Formula & Space group & Case & Method & Remark & Result & experimental value \\
\hline
Mo₃S₃Se₂Te & P3m1 & +0.8% [11̄00] uniaxial strain & GFN1-xTB (tight binding) & doubtful: it relaxed to a cell whose proportions differ from the given one's by over 8% & lowest optical phonon at the zone centre (negative if imaginary) 18.98 cm⁻¹ & - \\
TiRhAs & F-43m & - & r2SCAN & - & elastic constant C44 75.91 GPa; Poisson's ratio (Hill average) 0.341; longitudinal speed of sound in a polycrystal 5.805 km/s; transverse speed of sound in a polycrystal 2.851 km/s; elastic Debye temperature 372.4 K & - \\
MgCdSn₂Sb₄ & I4̄ & - & HISS & - & electron effective mass 0.06 electron masses & - \\
Pb₂Cd₂S₃Te & Pm & +4.5% axial strain along [010] at fixed cross-section & PBEsol & without LO-TO splitting & highest zone-center phonon 273 cm⁻¹ & - \\
WRhPt & Imm2 & - & HSE06 & - & formation energy -0.37 eV per atom & - \\
YHfAg & P2₁/m & - & HSEsol & - & volume 22.9 Å³ per atom & - \\
fluorite-type PtIn₂ & - & +2.4% equibiaxial strain in (111) & r²SCAN-L & - & volume 22.8 Å³ per atom & unstrained PtIn2 (Fm-3m): volume = 21.37 Å³/atom (diffraction) \\
Cs₂BaCd₂O₄ & C2/m & - & HSE06 & - & lattice constant a 13.73 Å; lattice constant b 3.983 Å; lattice constant c 9.933 Å; density 5.609 g/cm³; mean distance to the nearest neighbour 2.390 Å; β of the conventional cell 131.0 ° & - \\